{"formula": "stannite-type CdCu₂Se₄Sn", "case": "-1% uniaxial strain along [100]", "experiment": "unstrained CdCu2Se4Sn (I-42m): volume = 24.26 Å³/atom (diffraction)", "xc": "r2SCAN", "volume [Å³/atom]": 25}
{"formula": "HfNb₂Ni₄Si₈Ta", "sg": "I4mm, no. 107", "case": "spins alternating (110) planes", "xc": "PBEsol", "volume [Å³/atom]": 14}